DFT results

hexagonal zinc telluride (P63mc), (11-20) facet, 4.4 Å thick layer / WC / conduction band minimum below the vacuum level: 3.0 eV; vs experimental value: ZnTe (F-43m): electron affinity 3.53 eV
ordered In0.5Ga0.5S (P63mc), Zn atom occupying an In lattice site, 1 of 8 replaced / PET-OMat-S+D3(BJ) (machine-learned potential) / substitutional energy: 0.4 eV
KLaTi2O6 (Amm2), neutral Ti vacancy, 30-atom cell / DFT (PBE) / mean radial displacement of the defect's first coordination shell (positive outward): 0.147 Å / largest atomic shift in the host crystal: 0.386 Å
germanium, neutral interstitial H atom, 32-atom host supercell / DFT (LDA) (remark: doubtful) / average DOS within approximately ±0.4 eV of the Fermi level: 0.121 states/eV per atom
rutile MgF2 (P42/mnm), (001) surface, 4.6 Å film / DFT (PBEsol) / average nearest-neighbor distance: 1.899 Å / vertical distance between the film's topmost and bottommost nuclei: 3.084 Å / smallest interatomic separation: 1.880 Å
Nb4C3Si MAX phase, Hf atom occupying a Nb lattice site (3-fold site), 4.17% Hf doping / DFT (r2SCAN) / cell parameter a: 3.189 Å / unit-cell parameter c: 22.95 Å / average distance from the impurity site to the 3 nearest atoms: 2.233 Å / relative change in mean atomic volume: 0.466 %
BaNi2As2 (C2/m) / DFT (PBEsol) (remark: doubtful: it includes the strain energy of another functional's geometry) / ΔH_f: -0.7 eV/atom
BaSnGe2 (Cmcm) / DFT (LDA) / ΔH_f: -0.5 eV/atom
gallium monophosphide, (110) facet, 5.8 Å thick layer / MS2 / IP: 5.7 eV; vs experimental value: ionisation energy 5.95 eV ((110) face)
K2PtH4 (I4/mmm), (100) surface, 11.4 Å film / PBE0@PBE / calculated direct band gap: 4.626 eV
MnS (Fm-3m), (001) surface, 14.9 Å film / DFT (PBE) (remark: not the ground state) / average DOS within approximately ±0.2 eV of the Fermi level: 0.556 states/eV per atom / spin polarization ratio near the Fermi energy: -24.15 % / largest on-site spin moment: 3.928 Bohr magnetons
Pb2Si3C5 (C2), (100) surface, 7.5 Å film / PET-OMat-S (machine-learned potential) / surface formation energy: 1.3 J m-2